## C15 TaV2, (001) in-plane biaxial strain of +2.4%
PET-OMAD-S (machine-learned potential) results
volume: 14.9 Å³/atom
measured: unstrained TaV2 (Fd-3m): volume = 15.29 Å³/atom (diffraction)

## TaCr3VN5 (Cm), +3.6% strain applied along the [010] axis
MACE-MPA-0 (machine-learned potential) results
volume: 9.1 Å³/atom

## GaAs (P63/mmc)
PET-OMAD-S (machine-learned potential) results
volume: 19.0 Å³/atom
measured: GaAs (F-43m): volume = 22.59 Å³/atom (diffraction)

## Bi3SbTe6 (R3m), (0001) in-plane biaxial strain of -1%
PET-MAD-S 1.6+D3(BJ) (machine-learned potential) results
volume: 34.1 Å³/atom

## PdMg2Zn (P4/mmm)
MACE-MPA-0 (machine-learned potential) results
volume: 16.7 Å³/atom

## PdSe2 (Pa-3), (111) in-plane biaxial strain of -1%
MACE-MPA-0 (machine-learned potential) results
volume: 20.2 Å³/atom
measured: unstrained PdSe2 (Pbca): volume = 21.20 Å³/atom (diffraction)

## BaLi2S2 (P-3m1)
PBE results
volume: 22.8 Å³/atom

## PdNiGe (P3m1), (0001) in-plane biaxial strain of -1.6%
MACE-MPA-0 (machine-learned potential) results
volume: 14.3 Å³/atom